First-principles data

PBE gives Ge (#63) a calculated E_gap of 0.2 eV. PBE+D3 predicts that the (11-20) facet of AlB2P3 (#156) (6.8 Å thick film) has a calculated E_gap of 0.7 eV. HSE06@PBE gives the (001) surface of rutile SnO2 (P42/mnm) (4.8 Å film) a calculated E_gap of 2.1 eV. Experiment gives bulk SnO2 (P42/mnm) a band gap of 3.6 eV (300 K, optical). PBE predicts that a (101)-oriented slab of BaMn2P2 (t ≈ 11 Å, outermost P atoms replaced with As) has a calculated E_gap of 0.0 eV. GW (G0W0@PBE) gives Ga3PO7 (#160) a calculated E_gap of 6.1 eV. PBEsol predicts that the (100) surface of SnGeO4 (Cmmm) (6.5 Å film) has a calculated E_gap of 1.2 eV. revPBE predicts that W2MoSi6 (#21) has a calculated E_gap of 0.0 eV. HSE06 predicts that zinc blende Si0.5Ge0.5 (#216) has a calculated E_gap of 1.2 eV. Experiment gives Si0.5Ge0.5 (alloy, amorphous) an optical gap of 1.43 eV (film, hydrogenated a-Si,Ge:H, about 50 at.% Ge, magnetron sputtered, Tauc plot). SCAN gives YAl5N6 (C2/m) a calculated E_gap of 2.4 eV. PBEsol gives Rb4Cl3F (#221) a calculated E_gap of 4.5 eV. HSE06@PBE predicts that the (10-11) facet of PbSb2O6-type SrSb2O6 (#162) (7.0 Å thick film) has a calculated E_gap of 4.0 eV. Experiment gives bulk SrSb2O6 (P-31m) a band gap of 5.0 eV (powder, optical). optB86b-vdW gives BaFeCoAs2 (#119) a calculated E_gap of 0.0 eV. PBE gives the (0001) facet of α-quartz SiO2 (#154) (9.1 Å thick film) a calculated E_gap of 3.9 eV. Measurements on bulk SiO2 (quartz, P3121) find a band gap of 9.0 eV (approximate). r²SCAN gives the (010) facet of FeNiB2 (#31) (15.6 Å thick film) (remark: doubtful) a calculated E_gap of 0.0 eV. RPBE gives the (100) facet of YSc2InN4 (#139) (4.6 Å thick film) a calculated E_gap of 1.4 eV. B3LYP predicts that a 2D slab of ZrSnS4 (#10) (number of layers: 3) has a calculated E_gap of 1.4 eV. revPBE gives Cd4P6ICl (C2) a calculated E_gap of 1.1 eV. LDA predicts that the (110) facet of body-centered cubic W (11.3 Å thick film) has a calculated E_gap of 0.0 eV. When bulk W (Im-3m) is measured, the band gap is 0 eV (a metal, no gap). r2SCAN+rVV10 gives GeSb2S2Te2 (#160) a calculated E_gap of 0.5 eV. HSE06@PBE gives the (11-20) surface of CuPt-ordered Ga2PAs (R3m) (4.0 Å film) a calculated E_gap of 2.4 eV. Measurements on bulk Ga2PAs (alloy, F-43m) find a band gap of 2.0 eV (300 K). PBEsol gives Cd2ZnS2Te (#1) a calculated E_gap of 0.7 eV. HSE06 gives the (110) facet of zinc blende CdO (7.2 Å thick film) a calculated E_gap of 1.8 eV. When bulk CdO (Fm-3m) is measured, the optical gap is 2.5 eV (direct). PBEsol+D3(BJ) predicts that the (11-20) facet of MgHg2S3 (#156) (8.2 Å thick film) has a calculated E_gap of 1.3 eV. rev-vdW-DF2 predicts that Al2In2Sb3N (#35) has a calculated E_gap of 0.0 eV. PBEsol predicts that Al3As2P (#9) has a calculated E_gap of 1.3 eV. HSE06@PBE gives the (110) facet of zinc blende GaP (#216) (5.8 Å thick film) a calculated E_gap of 1.1 eV. Measurements on bulk GaP (zincblende, F-43m) find a band gap of 2.27 eV (300 K). PBE predicts that D019 YAl3 (P63/mmc) has a calculated E_gap of 0.0 eV. LDA predicts that InGa3Se2S2 (#156) has a calculated E_gap of 0.8 eV. r2SCAN+rVV10 gives the (0001) surface of hcp Ru (P63/mmc) (12.9 Å film) a calculated E_gap of 0.0 eV. In experiments on bulk Ru (P63/mmc), the band gap is 0 eV (a metal, no gap). HSE06@PBE gives the (110) facet of cubic AlSb (8.8 Å thick film) a calculated E_gap of 1.3 eV. Measurements on bulk AlSb (F-43m) find a band gap of 1.6 eV (300 K). HSE06 predicts that the (11-20) surface of InAlO3 (R3c) (10.4 Å film) has a calculated E_gap of 3.2 eV. r²SCAN predicts that the (100) facet of t-HfO2 (9.0 Å thick film) has a calculated E_gap of 3.6 eV. When bulk HfO2 (phase not stated) is measured, the band gap is 5.65 eV (300 K).